First-principles data

optB88-vdW gives monoclinic HfNb2C2 [C2/m] a cell volume per atom of 14.0 Å³/atom.

r²SCAN+rVV10 gives orthorhombic tin monoxide [Pca2_1] (under 6 GPa) a cell volume per atom of 15.5 Å³/atom. Experiment gives SnO (P4/nmm) at ambient pressure a volume of 18.13 Å³/atom (296 K, diffraction).

DFT-PBEsol predicts that rhombohedral SrAg4P2 [R-3m] has a lowest zone-center optical phonon frequency (negative if imaginary) of 53.36 cm-1.

DFT-r2SCAN gives orthorhombic ordered Ba0.25Ca0.75Te [Cmmm] (remark: without LO-TO splitting) a maximum zone-center phonon frequency (no LO-TO splitting) of 201 cm-1.

optB88-vdW predicts that rock-salt scandium nitride [Fm-3m] (-1.5% biaxial strain parallel to (110)) (remark: without LO-TO splitting) has a maximum zone-center phonon frequency (no LO-TO splitting) of 329 cm-1. In the lab, ScN (Fm-3m) shows a highest zone-centre phonon of 340.7 cm⁻¹ (film, spectroscopic ellipsometry).

DFT-HSE06 predicts that V2GeC [P63/mmc] has a cell volume per atom of 11.5 Å³/atom.

PET-MAD-S 1.6 (machine-learned potential) gives rhombohedral Ta2W4Mo [R-3m] a cell volume per atom of 16.4 Å³/atom.

PET-OMat-S+D3(BJ) (machine-learned potential) gives trigonal ordered Cd0.75Hg0.25S0.25Te0.75 [P3m1] (remark: without LO-TO splitting) a maximum zone-center phonon frequency (no LO-TO splitting) of 262 cm-1.

DFT (LDA) gives Co2Al2Ge [C2/m] a calculated band-gap energy of 0.00 eV.

PBEsol+SOC predicts that hexagonal erbium disilicide [P6/mmm] (remark: not the ground state) has a magnetic moment of 0.71 μB per atom.

HSE03 predicts that tetragonal Hf3Si2 [P4/mbm] ((110) in-plane biaxial strain of -3%, no out-of-plane cell relaxation) has a density of states within about 0.2 eV of the Fermi energy of 0.567 states/eV per atom, an E_strained − E_unstrained of 37.78 meV atom⁻¹ and an average in-plane stress (σxx + σyy)/2 (tensile > 0) of -11.86 GPa.

DFT-HSE06 predicts that rhombohedral ordered Ga0.375Al0.625As [R3m] (lattice fixed to that of Ga3Al5P8) has a calculated Eg^dir of 2.537 eV.

DFT-PBEsol gives SrSnS2 [Cm] a formation energy from the elements of -1.34 eV per atom.

DFT-HSE06 gives monoclinic NbMoSi4 [C2/m] (under 4.5 GPa) a lowest zone-center optical phonon frequency (negative if imaginary) of 208.1 cm-1.

DFT-HSE06 predicts that tetragonal ordered BeSn0.5Si0.5As2 [I-4] (+0.8% biaxial strain parallel to (110)) has a calculated Eg^dir of 1.629 eV, an E_strained − E_unstrained of 1.421 meV atom⁻¹ and an average in-plane stress (σxx + σyy)/2 (tensile > 0) of 1.377 GPa.

DFT-r2SCAN predicts that RbNaBr2 [P4/nmm] (remark: doubtful) has a harmonic mean of the directional hole effective masses of 1.266 m₀.

DFT-HSE06 predicts that tetragonal ZrZnGe2 [P4/nmm] has a formation energy from the elements of -0.49 eV per atom.

DFT-PBEsol gives tetragonal TiNi3Al2 [P4/mmm] (remark: without LO-TO splitting) a maximum zone-center phonon frequency (no LO-TO splitting) of 338 cm-1.

DFT-PBEsol predicts that monoclinic Pt4Pd4ZnAg [C2/m] has a formation energy from the elements of -0.11 eV per atom.

r²SCAN+rVV10 gives rhombohedral barium bismuthate (+2.25% biaxial strain parallel to (11-20)) a cell volume per atom of 16.7 Å³/atom. Experimentally, unstrained BaBiO3 (R-3) has a volume of 16.52 Å³/atom (diffraction).

DFT-HSE06 gives VHf2S2Se4 [C2] (on the lattice of SnHf2S2Se4) a magnetic moment of 0.11 μB per atom.

PBEsol+D3(BJ) predicts that β-lutetium pyrosilicate has a formation energy from the elements of -3.34 eV per atom.

DFT (LDA) predicts that RbCsPdC2 [P3m1] has a formation energy from the elements of 0.06 eV per atom.

PET-OMat-S (machine-learned potential) predicts that trigonal B4N3P [P3m1] (remark: without LO-TO splitting) has a maximum zone-center phonon frequency (no LO-TO splitting) of 1105 cm-1.

DFT-r2SCAN predicts that orthorhombic ordered CaPd2Si0.5Ge0.5Sb [Amm2] has a cell volume per atom of 20.3 Å³/atom.

DFT-PBEsol predicts that ScInBiO2 [I4mm] (+2.4% biaxial strain in the (001) plane) (remark: without LO-TO splitting) has a maximum zone-center phonon frequency (no LO-TO splitting) of 515 cm-1.

DFT-r2SCAN predicts that orthorhombic ZrTi2O [Imma] (remark: doubtful: the cells may differ in a second way, such as a distortion that only some of them made, so their differences needn't come from the stated change) has a density of states within about 0.4 eV of the Fermi energy of 0.559 states/eV per atom, an ω_max(Γ) of the simulation cell of 554.9 cm-1 and an excess enthalpy over a mechanical mixture of R-3c Zr3O and R-3c Ti3O of -35.30 meV atom⁻¹.

HISS predicts that cubic perovskite SrFeO3 [Pm-3m] (+1.5% uniaxial strain along [001]) has a cell volume per atom of 11.2 Å³/atom.

DFT-r2SCAN predicts that zircon-type lutetium phosphate (under 8 GPa) (remark: without LO-TO splitting) has a maximum zone-center phonon frequency (no LO-TO splitting) of 1111 cm-1. As measured, LuPO4 (I41/amd) at ambient pressure has a highest zone-centre phonon of 1069 cm⁻¹ (single crystal, polarized micro-Raman at room temperature).

r²SCAN+D3(BJ) predicts that tetragonal AgCuIn2Te4 [I-42m] (-2% biaxial strain parallel to (001)) has an E_strained − E_unstrained of 4.157 meV atom⁻¹ and an average in-plane stress (σxx + σyy)/2 (tensile > 0) of -1.076 GPa.

DFT-r2SCAN predicts that cubic magnesium hexafluorotitanate [Fm-3m] has a calculated band-gap energy of 5.19 eV.

DFT (LDA) gives orthorhombic ordered Al0.5Ga0.5P0.5As0.25Sb0.25 [Pmm2] a lowest zone-center optical phonon frequency (negative if imaginary) of 68.89 cm-1.